Computed values

At the a search for surface states (r2SCAN) level, Zn₂P₂O₇ (No. 15) shows a calculated portion of the bandgap spanned by surface states of 0.00 eV, a calculated in-gap extent of occupied surface states above the bulk VBM of 0.00 eV and a calculated energy depth to which empty surface states extend into the bandgap of 0.00 eV. At the DFT-HSE06 level, Ba₂CdSeO₆ (No. 225) shows a magnetic moment of 0.00 Bohr magnetons per atom. According to DFT-r2SCAN, Ra₂FeCu₃As₄ (No. 132) has a mean atomic volume of 22.2 Å^3/atom. At the r2SCAN+rVV10 level, the (010) surface of Cs8Pb7HgBr24 (P-1) shows a γ_surf of 0.22 J m-2. According to DFT-PBEsol, Ti₂Al₅Ge (No. 65) has a magnetic moment of 0.00 Bohr magnetons per atom. According to DFT-HSE06, MgIn₂SiN₄ (No. 31) has a calculated min. direct gap of 2.88 eV, a calculated band gap with SOC of 2.67 eV, a crystallographic density Dx of 5.45 g/cc and an energy relative to competing phases of 65 meV/atom. At the DFT-r2SCAN level, W9FeAl (P4/nmm) shows a magnetic moment of 0.00 Bohr magnetons per atom. According to DFT-r2SCAN, In₄Al₅As₉ (No. 119) has a crystallographic density Dx of 4.65 g/cc and an energy relative to competing phases of 16 meV/atom. At the r2SCAN+rVV10 level, KAl₃Ge (No. 129) shows an area-averaged γ of the equilibrium crystal shape (ECS) of 0.31 J m-2, a percentage of total facet area from the dominant form in the equilibrium morphology of 60 %, a flatness of the crystal's equilibrium form of 3.38, an elongation of the equilibrium crystal shape of 1, a Wulff shape sphericity Ψ of 0.72 and a formation energy of a 5 nm nanoparticle of -0.014 eV per atom. According to DFT-r2SCAN, the (111) surface of Mo2NiRu (I4/mmm) (no spin) has a work function Φ of 4.53 eV. According to r2SCAN+rVV10, MoTe₂O₇ (No. 14) has a formation energy of -1.49 eV per atom. According to derived from a search for surface states (r2SCAN+rVV10), defect chalcopyrite CdAl₂Te₄ (remark: may differ on a face or cut of like energy) has a fraction of the bulk semilocal band gap retained at the surface of 70 %. At the DFT-r2SCAN level, MoB (No. 62) shows a B0 of 323 GPa. Experimentally, MoB (I41/amd) has a bulk modulus of 311 GPa (powder, angle-dispersive X-ray diffraction in a diamond anvil cell). According to r2SCAN+U, CuMg₁₁Ni₁₂O₂₄ (No. 2) has a magnetic moment of 0.00 Bohr magnetons per atom. At the DFT-r2SCAN level, BaLa2V2O7 (I4/mmm) shows a mean atomic volume of 13.3 Å^3/atom. At the DFT-r2SCAN level, LiCoC₄O₄ (No. 215) shows a mean atomic volume of 17.2 Å^3/atom. At the DFT-HSE06 level, Hf₂V₂O₉ (No. 64) shows a calculated min. direct gap of 4.59 eV and a calculated band gap with SOC of 4.42 eV. At the DFT-HSE06 level, Ag3NSeO3 (R3c) shows a calculated min. direct gap of 2.23 eV, a calculated band gap with SOC of 2.03 eV, a crystallographic density Dx of 6.14 g/cc and an energy relative to competing phases of 334 meV/atom. At the DFT-r2SCAN level, the (1 0 2) face of Cd₂PI (No. 122) shows a γ_surf of 0.39 J m-2. At the r2SCAN+rVV10 level, the (010) surface of Bi3B4Br5 (P1) (remark: perhaps lowered by a distortion) shows a γ_surf of 0.33 J m-2. At the DFT-HSE06 level, LuCuSe2 (Pnma) shows a calculated min. direct gap of 2.29 eV. According to r2SCAN+D4, V₂W₃O₁₄ (No. 59) has a magnetic moment of 0.00 Bohr magnetons per atom. At the DFT-r2SCAN level, the (2 0 1) face of Sc₂O₃ (No. 60) (remark: perhaps lowered by a distortion) shows a γ_surf of 1.61 J m-2. According to DFT-HSE06, CuHf₃V₈O₂₄ (No. 2) has a formation energy of -2.70 eV per atom. According to HSEsol, Cs₁₂Ag₆Bi₅AuCl₃₆ (No. 2) has a formation energy of -1.41 eV per atom. According to DFT-r2SCAN, the (10-13) face of CaWN₂ (No. 194) has a γ_surf of 1.96 J m-2. According to PBEsol, for its lowest face, Ti10Ga3PbSnC6 (P3m1) has a surface energy of 0.47 J m-2 and a Φ of 4.69 eV. At the DFT-r2SCAN level, Hf₂In₂N (No. 164) shows a crystallographic density Dx of 10.76 g/cc, an energy relative to competing phases of 32 meV/atom, a cohesive energy of 5.36 eV per atom and a total DOS at the Fermi energy of 0.33 per eV per atom. At the r2SCAN+rVV10 level, MgHfSe₃ (No. 148) shows a magnetic moment of 0.00 Bohr magnetons per atom. According to DFT-r2SCAN, CeCo₂P₂ (No. 129) has a crystallographic density Dx of 7.48 g/cc, an energy relative to competing phases of -43 meV/atom, a cohesive energy of 5.07 eV per atom and a total DOS at the Fermi energy of 0.39 per eV per atom. At the r2SCAN+rVV10 level, Ge₃Se₂S (No. 156) shows a formation energy of -0.19 eV per atom. According to r2SCAN+rVV10, Ga₂AlSe₂S₂ (No. 166) has a crystallographic density Dx of 4.18 g/cc, an energy relative to competing phases of 38 meV/atom and a cohesive energy of 3.91 eV per atom.